{"compound": "In₄Ga₂Sb₃As₃", "space_group": "P4̄m2, no. 115", "method": "GAM", "energy of formation [eV per atom]": -0.10}
{"compound": "Pb₅Sn₂Se₇", "space_group": "Immm, no. 71", "method": "GFN1-xTB (tight binding)", "volume [Å³ per atom]": 24.8}
{"compound": "Co2Fe2PtNi3", "space_group": "I4mm", "method": "PBEsol", "lowest optical phonon at the zone centre (negative if imaginary) [cm⁻¹]": 119.5}
{"compound": "SrCu₂O₃", "space_group": "Pmmn, no. 59", "system": "-3% [001] uniaxial strain", "method": "PBEsol+DMFT", "calculated band gap [eV]": 1.22}
{"compound": "HfZrVTe₆", "space_group": "R3, no. 146", "method": "r²SCAN+D3(BJ)", "volume [Å³ per atom]": 28.8}
{"compound": "IrSbTe", "space_group": "P2₁3, no. 198", "system": "(111) in-plane biaxial strain of -1%", "method": "r2SCAN", "calculated band gap [eV]": 0.84}
{"compound": "TiV₂NiSi₂", "space_group": "R3̄m, no. 166", "system": "(0001)-plane biaxial strain: -4.5%, cell clamped out of plane", "method": "PBEsol", "energy relative to the unstrained cell [meV/atom]": 62.10, "mean in-plane stress, positive in tension [GPa]": -15.32}
{"compound": "Ti₂HfMoC₄", "space_group": "C2/m, no. 12", "system": "(001) in-plane biaxial strain of -0.75%", "method": "r2SCAN", "density of states within about 0.2 eV of the Fermi level [states/eV per atom]": 0.319, "energy relative to the unstrained cell [meV/atom]": 2.411, "mean in-plane stress, positive in tension [GPa]": -4.823}
{"compound": "Sc₄SbTe₃", "space_group": "P2/c, no. 13", "method": "PBEsol", "density of states within about 0.4 eV of the Fermi level [states/eV per atom]": 0.653, "energy relative to the I4/mmm order [meV/atom]": 0.247}
{"compound": "Li5HF4", "space_group": "R-3m", "method": "PET-MAD-S 1.6+D3(BJ) (machine-learned potential)", "energy of formation [eV per atom]": -2.69}
{"compound": "Fe₂CoNi", "space_group": "P4/mmm, no. 123", "system": "(110) in-plane biaxial strain of -1.5%", "method": "PBEsol", "remark": "doubtful", "energy relative to the unstrained cell [meV/atom]": 6.605}
{"compound": "Sc₃GaAlSb₅", "space_group": "Imm2, no. 44", "method": "PBEsol", "mean electron mass [electron masses]": 0.26}
{"compound": "TiPSe", "space_group": "Immm, no. 71", "method": "PBEsol", "volume [Å³ per atom]": 16.1}
{"compound": "Ba2Lu2O5", "space_group": "P4/mmm", "method": "r2SCAN", "volume [Å³ per atom]": 17.2}
{"compound": "SrCr2O5", "space_group": "P21/m", "method": "MACE-MPA-0 (machine-learned potential)", "remark": "doubtful: it relaxed to a cell whose proportions differ from the given one's by over 8%", "volume [Å³ per atom]": 14.0}
{"compound": "BeNi2Si", "space_group": "P4/mmm", "method": "HSE06", "remark": "without LO-TO splitting", "top optical phonon [cm⁻¹]": 442}
{"compound": "HfTe₅", "space_group": "Cmcm, no. 63", "system": "-1.5% [100] uniaxial strain", "method": "PET-MAD-S 1.6+D3(BJ) (machine-learned potential)", "volume [Å³ per atom]": 32.8, "lab value": "unstrained HfTe5 (Cmcm): volume 32.95 Å³/atom (diffraction)"}
{"compound": "Fe2InN", "space_group": "P63/mmc", "method": "v2-sregTM", "density of states within about 0.2 eV of the Fermi level [states/eV per atom]": 0.319, "spin polarisation near the Fermi level [%]": -13.01, "largest spin moment on one atom [μB]": 0.888}
{"compound": "Al₃NiPt", "space_group": "P3m1, no. 156", "method": "GW (G0W0 from PBE)", "calculated band gap [eV]": 0.00}
{"compound": "Li₃MoO₃H₃", "space_group": "R3, no. 146", "method": "LDA+U", "calculated smallest direct gap [eV]": 2.812}
{"compound": "In2Ga2AsSb3", "space_group": "P4mm", "method": "MS-B86bl", "volume [Å³ per atom]": 25.0}
{"compound": "CeNiAl", "space_group": "P-62m", "method": "r2SCAN", "energy of formation [eV per atom]": -0.55}
{"compound": "CaBiSbB2O7", "space_group": "R3", "method": "MACE-MPA-0 (machine-learned potential)", "bulk modulus [GPa]": 91}
{"compound": "USi₃", "space_group": "Pm3̄m, no. 221", "method": "rVV10", "density of states within about 0.2 eV of the Fermi level [states/eV per atom]": 0.809, "mean Fermi velocity [10⁵ m/s]": 4.099, "shear modulus (Hill average) [GPa]": 94.35, "Young's modulus (Hill average) [GPa]": 225.4, "elastic constant C11 [GPa]": 223.4, "elastic constant C12 [GPa]": 72.78}
{"compound": "WO₃", "space_group": "P4/nmm, no. 129", "system": "+2.25% shear deformation between [001] and [100]", "method": "optB86b-vdW", "calculated smallest direct gap [eV]": 0.589, "lab value": "unstrained WO3 (P21/c): smallest direct gap 3.5 eV (direct optical gap, photoelectrochemical)"}
{"compound": "ordered In₀.₅Ga₀.₅Te₀.₅S₀.₅", "space_group": "R3m, no. 160", "system": "Cm configuration, 100% heteroatomic pairs", "method": "TASK", "hole mass (harmonic mean over directions) [m_e]": 0.485}
{"compound": "MoO3-II", "space_group": "P21/m", "method": "vdW-DF-C09", "remark": "doubtful", "mean electron mass [electron masses]": 0.93}
{"compound": "ordered Mg₀.₂₅Zn₀.₇₅S₀.₂₅Te₀.₇₅", "space_group": "Amm2, no. 38", "system": "+2% [100] uniaxial strain", "method": "HSE06", "lattice constant a [Å]": 4.359, "lattice constant b [Å]": 8.555, "lattice constant c [Å]": 11.97, "density [g/cm³]": 4.726, "mean distance to the nearest neighbour [Å]": 2.564, "shortest distance from Zn to its first shell of neighbours [Å]": 2.422}
{"compound": "Mo4CoPt2Ni", "space_group": "Amm2", "method": "TM", "density of states within about 0.2 eV of the Fermi level [states/eV per atom]": 1.024}
{"compound": "Na₂BeGeP₂", "space_group": "P3m1, no. 156", "system": "in the Na₂BeGeAs₂ lattice", "method": "r2SCAN", "calculated smallest direct gap [eV]": 1.560}
{"compound": "Fe₇Ni", "space_group": "I4/mmm, no. 139", "method": "PBEsol", "net moment [μB per atom]": 2.17}
{"compound": "CrPd2PtNi4", "space_group": "P4/mmm", "method": "AM05+SOC", "remark": "not the ground state", "density of states within about 0.2 eV of the Fermi level [states/eV per atom]": 1.520, "largest spin moment on one atom [μB]": 2.041, "largest orbital moment on one atom, in size [μB]": 0.023}